{"formula": "tin(IV) sulfide (SnS2)", "sg": "No. 122", "xc": "r²SCAN", "cell volume per atom [Å³ per atom]": 28.9}
{"formula": "Tl2InVF6", "sg": "No. 225", "xc": "GGA-PBEsol", "magnetization M [μ_B/atom]": 0.20}
{"formula": "K2AgSbBr6", "sg": "No. 225", "xc": "optB86b-vdW", "calculated direct band gap [eV]": 1.912}
{"formula": "dicesium trisulfide (Cs2S3)", "sg": "No. 36", "case": "[010]–[001] shear strain: +1.8%", "xc": "GGA-PBEsol", "hole effective mass (harmonic mean over directions) [m_0]": 2.995, "energy difference ΔE with respect to the unstrained lattice [meV/atom]": 0.218, "tangential stress [GPa]": 0.119}
{"formula": "GeSi3O8", "sg": "P2/m", "case": "+1% biaxial strain in the (001) plane", "xc": "GGA-PBEsol", "CBM effective mass [m_0]": 0.42}
{"formula": "Cu2PbO2", "sg": "C2/c", "case": "-0.75% biaxial strain in the (010) plane", "xc": "HSE", "calculated direct band gap [eV]": 1.792, "measured": "unstrained Cu2PbO2 (C2/c): band gap 1.7 eV (powder, optical measurement)"}
{"formula": "Al4Sb3P", "sg": "P-43m", "case": "+2% uniaxial strain along [111]", "xc": "WC", "hole effective mass (harmonic mean over directions) [m_0]": 0.189, "energy difference ΔE with respect to the unstrained lattice [meV/atom]": 3.394, "uniaxial normal stress (compression negative) [GPa]": 2.003}
{"formula": "GaBNAs", "sg": "No. 156", "case": "lattice fixed to that of GaBNP", "xc": "r²SCAN", "remark": "doubtful: the gap is so narrow that the bands may be crossed or inverted", "calculated energy band gap [eV]": 0.11}
{"formula": "ZnSn5O6", "sg": "No. 99", "xc": "AM05", "hole effective mass (harmonic mean over directions) [m_0]": 1.315}
{"formula": "palladium (Pd)", "xc": "GGA-PBEsol", "cell volume per atom [Å³ per atom]": 14.6, "measured": "volume 14.71 Å³/atom (diffraction)"}
{"formula": "β-germanium(IV) nitride", "case": "biaxially strained by +3% in the (0001) plane", "xc": "r²SCAN", "energy difference ΔE with respect to the unstrained lattice [meV/atom]": 29.40, "direction-averaged in-plane stress σip (positive for tension) [GPa]": 12.23}
{"formula": "CoNiSi2", "sg": "No. 123", "case": "biaxially strained by -1.2% in the (100) plane", "xc": "GFN1-xTB (tight binding)", "energy difference ΔE with respect to the unstrained lattice [meV/atom]": -0.585, "direction-averaged in-plane stress σip (positive for tension) [GPa]": 0.693}
{"formula": "2H-MoTe2", "sg": "P63/mmc", "case": "+4.5% biaxial strain in the (0001) plane", "xc": "GW (G₀W₀@PBE)", "calculated energy band gap [eV]": 0.63, "measured": "unstrained MoTe2 (2H, P63/mmc): band gap 0.88 eV (300 K, infrared measurement at ambient conditions)"}
{"formula": "La2TiRuO6", "sg": "No. 123", "xc": "PET-OMat-S (machine-learned potential)", "frequency of the lowest Γ-point optical mode (negative values denote imaginary frequencies) [1/cm]": -207.5}
{"formula": "LiSr3IrO6", "sg": "No. 167", "xc": "GGA-PBEsol", "cell volume per atom [Å³ per atom]": 13.4}
{"formula": "Ge2SbAsTe5", "sg": "No. 156", "case": "uniaxial strain ∥ [1-100]: -2.4%, transverse dimensions constant", "xc": "rev-vdW-DF2", "mean nearest-neighbor separation [Å]": 2.914, "shortest Sb–neighbor distance in the first coordination shell [Å]": 2.985, "longest Sb–X distance (X = first-shell neighbor) [Å]": 3.170}
{"formula": "cubic BaZrO3", "sg": "Pm-3m", "case": "+1.2% uniaxial strain along [111]", "xc": "GGA-PBEsol", "hole effective mass (harmonic mean over directions) [m_0]": 1.173, "energy difference ΔE with respect to the unstrained lattice [meV/atom]": 1.358, "uniaxial normal stress (compression negative) [GPa]": 2.615}
{"formula": "GeSi3C3Sn", "sg": "Pmm2", "case": "-3% uniaxial strain along [100]", "xc": "PBE+D3(BJ)", "calculated energy band gap [eV]": 0.00}
{"formula": "Ga4Al4N7As", "sg": "No. 6", "case": "[100] axis strained uniaxially by -1.6%", "xc": "PET-OMat-S (machine-learned potential)", "energy difference ΔE with respect to the unstrained lattice [meV/atom]": 2.432, "uniaxial normal stress (compression negative) [GPa]": -3.920}
{"formula": "D022 TaPd3", "sg": "I4/mmm", "xc": "r²SCAN", "density of states within about 0.4 eV of the Fermi energy [states/eV per atom]": 0.367}
{"formula": "indium(III) antimonide (InSb)", "sg": "No. 123", "case": "at 0.5 GPa", "xc": "GGA-PBEsol", "remark": "without LO-TO splitting", "top zone-centre optical mode [1/cm]": 148, "measured": "InSb (F-43m) at ambient pressure: highest zone-centre phonon 184.8 cm⁻¹"}
{"formula": "BiSbTe3", "sg": "C2/m", "xc": "rVV10", "heat of formation [eV per atom]": -0.11}
{"formula": "TiVO3", "sg": "No. 161", "case": "(11-20) in-plane biaxial strain of -2.4%, no out-of-plane cell relaxation", "xc": "GGA-PBE", "maximum local spin moment [Bohr magnetons]": 1.392, "direction-averaged in-plane stress σip (positive for tension) [GPa]": -7.070}
{"formula": "HfMoN2", "sg": "P-6m2", "xc": "PET-OMAD-S (machine-learned potential)", "arithmetic mean of the Voigt and Reuss shear moduli [GPa]": 123.0, "polycrystalline Young's modulus (Hill) [GPa]": 322.4, "C11 [GPa]": 435.6, "C12 [GPa]": 195.3, "C13 [GPa]": 211.1, "C33 [GPa]": 456.2}